Simulation summary

TlSe-type thallium indium diselenide, start: r²SCAN | GW (G0W0 from r²SCAN) | calculated band gap 1.55 eV; vs experiment: band gap 1.2 eV (indirect)
Sc4GeTe3 (space group Cmmm, no. 65), (201) face | r²SCAN+rVV10 | surface energy σ 0.65 J/m²
Ba3P6O6N8 (space group P-3) | r²SCAN | heat of formation -1.80 eV per atom
LiPdIn2 (space group Fm-3m) | r²SCAN | net magnetization 0.00 μ_B/atom
CaAg4Al2 (space group I4/mmm, no. 139), (110) face | the study of adsorption in HSE06+D4 (starting from r²SCAN's structures) | HSE06-D4 adsorption energy of COOH -1.53 eV | HSE06+D4 adsorption energy difference (COOH minus HCOO) 1.34 eV | HSE06-D4 adsorption energy of HCOO -2.86 eV
CaPbTe2 (space group R-3m) | HSE06 with spin-orbit coupling | ΔEg (smallest vertical gap minus band gap, HSE06 with SOC) 0.00 eV | spin–orbit lowering of the HSE06 gap Eg 0.88 eV
Ca3CdFe12Ti16O48 (space group R3, no. 146) | r²SCAN+U (remark: the magnetic order is undecided) | net magnetization 0.60 μ_B/atom
Heusler LiNi2Sn | r²SCAN | volume 13.1 Å3/atom; vs experiment: volume 13.25 Å³/atom (diffraction)